Simulation summary

r²SCAN predicts that Ba13Au14Sb14 in P-3 has a computed band gap of 0.00 eV. r2SCAN+rVV10 predicts that TbLuBr₃ in Pbam has a density of 5.69 g/cm³ and an energy above competing phases of 34 meV/atom. r²SCAN gives beta-magnesium arsenide a magnetic moment of 0.00 μB/atom. r2SCAN+rVV10 predicts that MgGaOSCl in P3̄m1 has a magnetic moment of 0.00 μB/atom. r²SCAN gives Gd₂YMg₂Si₃O₁₁N in I4̄ a volume of 11.2 Å³/atom. r²SCAN predicts that CsCl-type IrGa has a shear modulus of 69 GPa and a Young's modulus of 188 GPa. r²SCAN predicts that Ni₇In₄Ge₃ in P6/m has a volume of 15.8 Å³/atom. HSE predicts that Na₂Si₂O₅ (sodium disilicate) in I4̄ has a computed band gap of 5.43 eV. r²SCAN gives Zr₂Ge₂SbTe in Pmma a formation energy of -0.76 eV/atom. r²SCAN gives Gd₂O₃ (gadolinium oxide) in Cmce a density of 8.39 g/cm³, an energy above competing phases of 105 meV/atom and a cohesive energy of 6.93 eV/atom. Experiment gives Gd2O3 (phase not stated) a density of 7.41 g/cm³ (theoretical (fully dense)). r2SCAN+rVV10 predicts that Zn₂SbN₃ (zinc antimony nitride) in Imm2 has a formation energy of -0.01 eV/atom. B3LYP predicts that Ca₁₅HfSn₁₆O₄₈ in R3 has a computed band gap with spin-orbit coupling of 1.99 eV, a density of 5.22 g/cm³ and an energy above competing phases of 45 meV/atom. r²SCAN predicts that a (001) slab of MgPtGa₂ in Cmcm has a surface energy of 1.14 J/m2. HSE gives Lu3V7SbSiO24 in P1 a computed least direct gap of 2.68 eV and a density of 5.67 g/cm³. HSE predicts that Ca3BeV12O32 in Cm has a volume of 13.6 Å³/atom. HSE gives MgSi₂B₁₂ in Cmc2₁ a computed least direct gap of 2.86 eV. r²SCAN predicts that Ca₂U₂O₇ in Fd3̄m has a volume of 15.2 Å³/atom. r²SCAN gives Sc₄As₃Se in P6̄m2 a formation energy of -1.66 eV/atom. r²SCAN gives Ag₃Nb₄O₁₂ in P1̄ a largest atomic moment of 0.44 μB, a magnetisation of 0.00 T and a lead of parallel spins over the best other order of -2 meV per magnetic atom. r²SCAN gives C15 lanthanum dialuminide a formation energy of -0.54 eV/atom. Measurements on LaAl2 (Fd-3m) find a formation enthalpy of -150.62 kJ/mol (298 K). r²SCAN predicts that LaSi₂ (lanthanum disilicide) in P6/mmm has a volume of 21.7 Å³/atom. r2SCAN+rVV10 predicts that the (02-21) surface of RbPb12MoS14 in R-3 has a surface energy of 0.45 J/m2. r2SCAN+rVV10 gives smithite (AgAsS₂) in C2/c a volume of 22.8 Å³/atom. Measurements on it find a volume of 20.81 Å³/atom (diffraction). r2SCANh predicts that LiBa2CaLaSi2N6 in Cc has a computed band gap of 3.07 eV.